ottemannite (Sn2S3): theory against experiment

Volume. In the lab it is 23.34 Å³/atom (diffraction) and 23.28 Å³/atom (diffraction). Calculations give 23.31 Å³/atom with PBEsol0, 22.9 Å³/atom with PBEsol, 25.56 Å³/atom with PBE, 25.32 Å³/atom with HSE06, 24.67 Å³/atom with PET-MAD-S 1.6 (machine-learned potential) and 24.88 Å³/atom with r2SCAN.

Band gap. In the lab it is 1.1 eV (single crystal, 300 K, indirect, XPS and IPES), 1.09 eV, 1.15 eV (powder, optical measurement) and 1.14 eV (powder, optical measurement). Calculations give 1.02 eV with r2SCAN, 1.97 eV with PBEsol0, 1.44 eV with HSE06, 0.41 eV with PBEsol, 1.12 eV with r²SCAN+rVV10, 1.59 eV with TASK and 0.79 eV with PBE.

Density. In the lab it is 4.87 g/cm³ (ottemannite, synthetic) and 4.806 g/cm³ (ottemannite, calculated from X-ray cell). Calculations give 4.33 g/cm³ with PBE, 4.375 g/cm³ with HSE06 and 4.45 g/cm³ with r2SCAN.